First-principles data

[r2SCAN] Zn3HgW2O8 (P1), +2.4% uniaxial strain along [001], other dimensions held: average distance from each atom to its closest neighbor = 1.904 Å, shortest bond length from Hg to its first coordination sphere = 2.374 Å, longest Hg–X distance (X = first-shell neighbor) = 2.441 Å
[r2SCAN] KNa2Au3Sb2 (R-3m): maximum phonon frequency at Γ (simulation cell) = 193.9 cm-1
[AM05] MgAgZn4Al6 (C2/m) (remark: doubtful: it includes the strain energy of another functional's geometry): formation enthalpy = 0.0 eV atom⁻¹
[HSE06] Sc2Se2Te (R-3m): calculated lowest direct band-gap energy E_dir = 2.336 eV
[PET-OMat-S+D3(BJ) (machine-learned potential)] Zn3CdSSe2Te (Pm): isotropic shear modulus μ (Hill approximation) = 21.22 GPa, Young's modulus (Voigt–Reuss–Hill average) = 56.46 GPa, maximum phonon frequency at Γ (simulation cell) = 272.0 cm-1, enthalpy of mixing ΔH_mix from the Amm2 end members Cd4SSe2Te and Zn4SSe2Te = 16.90 meV atom⁻¹, Poisson's ratio νH in the Hill approximation = 0.330, polycrystalline longitudinal sound velocity = 3.985 km s⁻¹
[HSE06] TiVSi2 (P2/m) (remark: doubtful: it includes the strain energy of another functional's geometry): formation enthalpy = -0.5 eV atom⁻¹
[r2SCAN] GaAl2N3 (P-3m1), -1% uniaxial strain along [11-20]: V/N = 9 Å³ per atom
[PBEsol] CsRb3C4N4 (Fmm2): average high-frequency dielectric constant = 2.138, long-wavelength index of refraction (isotropic average) = 1.462
[r2SCAN+SOC] IrO2 (P42/mnm), +1% uniaxial strain along [100]: V/N = 11 Å³ per atom [observed: unstrained IrO2 (P42/mnm): volume = 10.68 Å³/atom (diffraction)]
[r2SCAN] Lu2Sc3In2N7 (R3m): lowest zone-center optical phonon frequency (negative if imaginary) = 52.22 cm-1, average high-frequency dielectric constant = 8.632, long-wavelength index of refraction (isotropic average) = 2.938
[PBE0] Zr3Si3N8 (R-3m): transverse elastic wave velocity in the polycrystal = 4.164 km s⁻¹, θD from elastic constants = 629.5 K
[PBEsol] GaAl5Sb6 (P-4m2) (remark: without LO-TO splitting): ω_max(Γ) = 335 cm-1
[PET-OMat-S+D3(BJ) (machine-learned potential)] ZnCd2Se3 (P3m1): formation enthalpy = -0.6 eV atom⁻¹
[SevenNet-l3i5 (machine-learned potential)] TiCuAl4 (Amm2): formation enthalpy = -0.3 eV atom⁻¹
[BEEF-vdW] Co2NiAl3 (C2/m), -4.5% biaxial strain in the (001) plane: calculated electronic band gap = 0.0 eV
[HSE06] NbVPd2 (P4/mmm), on the lattice of TaNbPd2: calculated electronic band gap = 0.0 eV
[PBEsol] CsAgH2I4 (I422), on the lattice of CsKH2I4 (remark: doubtful): average high-frequency dielectric constant = 4.786, long-wavelength index of refraction (isotropic average) = 2.188
[HSE03] AgAlO2 (P3m1): V/N = 11 Å³ per atom [observed: AgAlO2 (P63/mmc): volume = 11.09 Å³/atom (diffraction)]
[r2SCAN] Ba2SH2 (P-3m1): formation enthalpy = -1.3 eV atom⁻¹
[HSE06] V2Ru3In (P4/mmm): formation enthalpy = -0.4 eV atom⁻¹
[RPA@r2SCAN] In4P2BiSb (P3m1): formation enthalpy = -0.1 eV atom⁻¹
[HSE06] BaNbP2O8 (C2/m), +0.75% uniaxial strain along [100] (remark: doubtful: a missing or small moment may come from starting with too little spin, or none): density of states within about 0.4 eV of the Fermi energy = 0.168 states/eV per atom
[PBEsol] BaCaZnAs2 (Cmc2_1): V/N = 26 Å³ per atom
[r2SCAN0] InAlSb2 (P3m1): calculated lowest direct band-gap energy E_dir = 1.942 eV